Simulation summary

monoclinic ZnCdCaS₃ (Cm); DFT-PBEsol (remark: without LO-TO splitting); highest Γ-point phonon frequency 311 cm⁻¹
tetragonal ordered Sn₀.₇₅Ge₀.₂₅O₂ (P4̄m2), under biaxial strain of -1% in the (110) plane; DFT-PBEsol (remark: without LO-TO splitting); highest Γ-point phonon frequency 766 cm⁻¹
MgAl2Se4 (Fd-3m); DFT (r2SCAN) (remark: without LO-TO splitting); highest Γ-point phonon frequency 371 cm⁻¹
CsLiMgO2 (C2/m); DFT (r2SCAN) (remark: without LO-TO splitting); highest Γ-point phonon frequency 581 cm⁻¹
trigonal ordered Cd₂SnSe₀.₅Te₂.₅ (P3m1); MACE-MPA-0 (machine-learned potential) (remark: without LO-TO splitting); highest Γ-point phonon frequency 126 cm⁻¹
monoclinic ordered AgGaS₁.₅Te₀.₅ (C2), under biaxial strain of +3% in the (001) plane; DFT (r2SCAN) (remark: without LO-TO splitting); highest Γ-point phonon frequency 322 cm⁻¹
trigonal MoNbS₃Se (P3m1), +0.75% uniaxial deformation along [112̄0]; GFN1-xTB (tight binding) (remark: doubtful: it relaxed to a cell whose proportions differ from the given one's by over 8%; without LO-TO splitting); highest Γ-point phonon frequency 364 cm⁻¹
orthorhombic W₅Ta₃ (Cmmm); EAM (force field) (remark: without LO-TO splitting); highest Γ-point phonon frequency 211 cm⁻¹
orthorhombic Sn₃Si₆C (Imm2), under an applied pressure of 1 GPa; DFT (r2SCAN) (remark: without LO-TO splitting); highest Γ-point phonon frequency 497 cm⁻¹
3R-TaS2 (R3m); rVV10 (remark: without LO-TO splitting); highest Γ-point phonon frequency 384 cm⁻¹ [expt.: TaS2 (2H, P63/mmc): highest zone-centre phonon = 404 cm⁻¹ (single crystal, 300 K, Raman spectroscopy)]
MgHgZn2O4 (Pmm2); DFT (r2SCAN) (remark: without LO-TO splitting); highest Γ-point phonon frequency 562 cm⁻¹
tetragonal Li₂PtCa (P4/mmm), lattice fixed to that of CaPtAu₂; MACE-MPA-0 (machine-learned potential) (remark: without LO-TO splitting); highest Γ-point phonon frequency 384 cm⁻¹